r²SCAN gives monoclinic Th2N2BrCl (space group P2_1/m) (2 + 2 superlattice) a formation energy of -2.37 eV/atom.

PET-MAD-S 1.6 (machine-learned potential) gives orthorhombic In4AsPSb2 (space group P222) (3 + 3 superlattice) a formation energy of -0.27 eV/atom.

PET-MAD-S 1.6+D3(BJ) (machine-learned potential) gives tetragonal Ti2Pt2GeSi (space group P-4m2) a shear modulus (Hill average) of 69.57 GPa, a Young's modulus (Hill average) of 184.0 GPa, an elastic constant C11 of 275.6 GPa, an elastic constant C12 of 103.5 GPa, an elastic constant C13 of 138.6 GPa and an elastic constant C33 of 240.0 GPa.

PBEsol gives monoclinic CsRbAu2Te2 (space group P2/m) (2 + 2 superlattice) a mean distance from Rb to its 12 nearest neighbours of 3.883 Å and a mean distance from Cs to its 12 nearest neighbours of 3.920 Å.

PBE+D3 predicts that a sheet of Bi2Te2Se has an electron affinity of 4.47 eV.

WC predicts that triclinic HfZrCoP (space group P-1) (2 + 2 superlattice) has a calculated band gap of 0.00 eV.

PBE gives trigonal YLuO3 (space group P3m1) (1 + 1 superlattice) a hole mass (harmonic mean over directions) of 0.838 m_e, a shear modulus (Hill average) of 40.56 GPa, a Young's modulus (Hill average) of 111.4 GPa, a highest zone-centre vibration of the computed cell of 502.3 cm⁻¹, a Poisson's ratio (Hill average) of 0.373 and a longitudinal speed of sound in a polycrystal of 5.056 km/s.

WC gives hexagonal LaCeBr6 (space group P-6) a net magnetic moment of 0.12 μB/atom.

rev-vdW-DF2 gives a sheet of MoTe2 (molybdenum ditelluride) (two layers, parallel, Te over Te) a calculated smallest direct gap of 1.106 eV.

HSE03 gives a sheet of Sc2SeTe2 (two layers, parallel, Te over Te) (remark: doubtful) an electron affinity of 4.65 eV.

PBEsol gives WN (space group P63/mmc) a formation energy of -0.40 eV/atom. In the lab, WN (δ, WC-type, P-6m2) shows a formation enthalpy of -24.5 kJ/mol (298 K).

rVV10 gives rhombohedral Au2Bi2PNCl2 (space group R3m) (1 + 1 superlattice) a volume of 24.9 Å³/atom.

LDA gives VGeSe4 (space group P-3m1) (1 + 1 superlattice) (remark: doubtful: the average over energy may be far from the value at the Fermi level itself, and can even change the other way) a density of states within about 0.4 eV of the Fermi level of 0.575 states/eV per atom.

PET-MAD-S 1.6 (machine-learned potential) gives trigonal ordered PbS0.5Se0.5 (space group P3m1) an elastic constant C44 of 27.89 GPa.

PBE gives a sheet of PtO2 (remark: doubtful: it includes the strain energy of another functional's geometry) a formation energy of -0.46 eV/atom.

LDA gives rutile VO2 (space group P42/mnm) (remark: doubtful: it includes the strain energy of another functional's geometry) a formation energy of -2.74 eV/atom. When VO2 (P42/mnm) is measured, the formation enthalpy is -713 kJ/mol (tetragonal).

B3LYP+D3(BJ)-ATM predicts that GdScO3 (space group P3m1) (3 + 3 superlattice) has a net magnetic moment of 1.40 μB/atom.

PBEsol gives marcasite-type FeSe2 (space group Pnnm) a density of 7.435 g/cm³, a mean distance to the nearest neighbour of 2.330 Å, a lattice constant a of 4.726 Å, a lattice constant b of 5.694 Å, a lattice constant c of 3.549 Å and a mean distance from Se to its 4 nearest neighbours of 2.395 Å. Experiment gives it a density of 7.134 g/cm³ (300 K) and a = 4.789, b = 5.777, c = 3.579 Å (148 K, diffraction, on the paper's own axes).

PBE+D3(BJ) predicts that a sheet of InTe (indium monotelluride) (two layers, parallel, Te over a hollow) has a lattice constant a of 4.309 Å, a mean distance to the nearest neighbour of 2.823 Å, a height between the outermost atoms of 14.30 Å and a spacing of the two layers' centres of 8.699 Å.

PET-OMat-S (machine-learned potential) predicts that Ga4PAsBi2 (space group Cm) has a shear modulus (Hill average) of 23.91 GPa, a Young's modulus (Hill average) of 60.96 GPa, a highest zone-centre vibration of the computed cell of 318.1 cm⁻¹, a Poisson's ratio (Hill average) of 0.275, a longitudinal speed of sound in a polycrystal of 3.585 km/s and a transverse speed of sound in a polycrystal of 1.998 km/s.

PET-MAD-S 1.6+D3(BJ) (machine-learned potential) predicts that cubic perovskite MgAgF3 has a formation energy of -2.79 eV/atom.

RPBE predicts that trigonal Li2Ag3Au3 (space group P-3m1) (2 + 2 superlattice) (remark: doubtful: it includes the strain energy of another functional's geometry) has a formation energy of -0.22 eV/atom.

HSEsol gives a sheet of InGaSeTe (two layers, turned 180°, Te over In) a calculated smallest direct gap of 1.735 eV.

PBE predicts that HfZrTi2Si2Ge2 (space group Pm) (2 + 2 superlattice) has a volume of 16.8 Å³/atom.

r²SCAN+D4 gives a sheet of BiSbSTe2 (two layers, turned 180°, Te over Te) (remark: doubtful) an ionization energy of 5.08 eV.

r²SCAN predicts that hexagonal V3Mn3SnPb (space group P-6m2) (1 + 1 superlattice) (remark: doubtful) has a density of states within about 0.4 eV of the Fermi level of 0.843 states/eV per atom, a spin polarisation near the Fermi level of 7.37 % and a largest spin moment on one atom of 2.026 μB.

PET-OMat-S (machine-learned potential) predicts that rhombohedral CoPd2Ni2 (space group R3m) has a volume of 12.8 Å³/atom.

MACE-MPA-0 (machine-learned potential) predicts that BaSrZrSnO6 (space group Pmm2) (2 + 2 superlattice) has a formation energy of -2.86 eV/atom.

BLYP gives monoclinic La2MnCoSiGe (space group Pm) (2 + 2 superlattice) a net magnetic moment of 0.16 μB/atom.

vdW-DF-cx predicts that triclinic ordered Hf0.5Zr0.5Cl4 (space group P-1) (2 + 2 superlattice) (remark: doubtful) has a hole mass (harmonic mean over directions) of 1.991 m_e.

PBE gives tetragonal NbW2CrP2 (space group P4mm) a lattice constant a of 3.182 Å, a lattice constant c of 8.660 Å, a density of 10.88 g/cm³, a mean distance to the nearest neighbour of 2.531 Å and a mean distance from P to its 14 nearest neighbours of 2.836 Å.

PBE+D3(BJ) predicts that a sheet of Sb2SeTe2 (two layers, parallel, Te over Te) has a lattice constant a of 4.172 Å, a mean distance to the nearest neighbour of 2.951 Å, a height between the outermost atoms of 17.05 Å and a spacing of the two layers' centres of 9.792 Å.